DFT results

OsHCl6 [C2/m], at 2 GPa
functional: r2SCAN+SOC
net magnetic moment: 0.00 μB/atom

MgV2Rh3 [P4/mmm]
functional: PBEsol
net magnetic moment: 0.04 μB/atom

Mn2SnNi9 [P-3m1]
functional: WC
net magnetic moment: 0.83 μB/atom

L21 MnFe$_{2}$Si, uniaxial strain ε = -0.75% along [001]
functional: AM05
net magnetic moment: 0.75 μB/atom
observed: unstrained MnFe2Si (Fm-3m): saturation moment per atom = 0.4625 μB (2 K, spontaneous magnetization)

CrCl3 [R-3c], on the lattice of MoCl3
functional: r2SCAN
net magnetic moment: 0.00 μB/atom
observed: unstrained CrCl3 (R-3): saturation moment per atom = 0.72 μB (in a saturating field, magnetometry)

RhCu$_{2}$ [Fd$\bar{3}$m]
functional: HSE06
net magnetic moment: 0.30 μB/atom

TiTaCo$_{2}$Ge$_{2}$ [P4mm], fixed TiTaV$_{2}$Ge$_{2}$ cell
functional: r2SCAN
net magnetic moment: 0.59 μB/atom

FeCuN [P4/nmm]
functional: r2SCAN
net magnetic moment: 1.20 μB/atom

Cd$_{2}$MnI$_{5}$Cl [Cm]
functional: DSH
net magnetic moment: 0.56 μB/atom

CeCuOS [P4/nmm]
functional: HSE06
net magnetic moment: 0.25 μB/atom

EuAg$_{2}$Zn$_{2}$ [I4/mmm]
functional: PBEsol
net magnetic moment: 1.42 μB/atom

PtPd$_{3}$Mn$_{4}$ [I4/mmm], uniaxial strain ε = -1.2% along [100]
functional: r2SCAN
net magnetic moment: 0.00 μB/atom